Simulation summary

When TaCrN2 (P3m1) is calculated with PET-OMat-S (machine-learned potential), the volume is 12.0 Å³ per atom.
When HgZnTe2 (R3m) (+1% biaxial strain in the (11-20) plane) is calculated with DFT (PBEsol), the volume is 31.6 Å³ per atom.
When HgIn (R-3m) (+2.4% biaxial strain in the (0001) plane) is calculated with r2SCAN+SOC, the volume is 25.6 Å³ per atom. In the lab, unstrained HgIn (R-3m) shows a volume of 24.12 Å³/atom (diffraction).
We ran DFT (PBEsol) on pyrite-type RuO2 and found that its volume is 9.3 Å³ per atom. When RuO2 (P42/mnm) is measured, the volume is 10.46 Å³/atom (diffraction).
When magnesium zinc oxide (Mg2Zn3O5) (No. 8) (ε_biax = -1.5% in the (001) plane) is calculated with rigid-ion Morse (force field), the volume is 11.7 Å³ per atom.
We ran r2SCAN meta-GGA on rubidium potassium selenide (RbKSe3) (No. 36) and found that its volume is 32.6 Å³ per atom.
When PbSi7C8 (No. 156) is calculated with DFT-LDA, the volume is 11.0 Å³ per atom.
When Ba2PbSnO6 (P4/mmm) (+3% biaxial strain in the (001) plane) is calculated with PET-OMAD-S (machine-learned potential), the volume is 15.6 Å³ per atom.
When Ni3Cu intermetallic (No. 139) is calculated with EAM (force field), the volume is 11.1 Å³ per atom.
We ran rev-vdW-DF2 on zirconium titanium niobium nitride (Zr2Ti2NbN5) (No. 12) (ε_biax = -1% in the (001) plane) and found that its volume is 10.7 Å³ per atom.
We ran DFT (PBE) on bismuth ruthenium iron oxide (Bi2RuFeO6) (No. 146) (remark: not the ground state) and found that its volume is 12.8 Å³ per atom.
We ran PET-OMAD-S (machine-learned potential) on TiCu (Amm2) (-2% uniaxial strain along [100]) and found that its volume is 13.8 Å³ per atom. Experimentally, unstrained TiCu (P4/mmm) has a volume of 14.08 Å³/atom (diffraction).